Calculated properties

compound	space group	case	theory	remark	computed band gap [eV]	observed
CuAl2-type Sn2Fe (1 0 1)	-	film 4.1 angstroms in thickness	LDA	not the ground state	0.0	-
PtP2SnSe6	C2	isolated sheet, N = 2 layers	HSE06@PBE	-	1.3	-
WSSe	P-3m1	-	PBE+D3(BJ)	-	0.7	WSSe (P3m1): optical gap = 1.89 eV (film, 1 layer, 4 K, reflectance contrast and photoluminescence)
ordered Mg0.5Zn0.5Se (11-20)	P3m1	film 8.2 angstroms in thickness	HSE06@PBE	-	3.4	-
BO2N	Pmm2	isolated sheet, N = 3 layers	PBE+D3(BJ)	-	0.0	-
BiSbSTe2	R3m	isolated sheet, N = 2 layers	HSE	-	0.6	-
WTiSi4 (0 1 0)	Amm2	film 6.7 angstroms in thickness	GGA-PBEsol	-	0.0	-
GeSi3O8	Immm	-	PBE0@PBE	-	6.3	-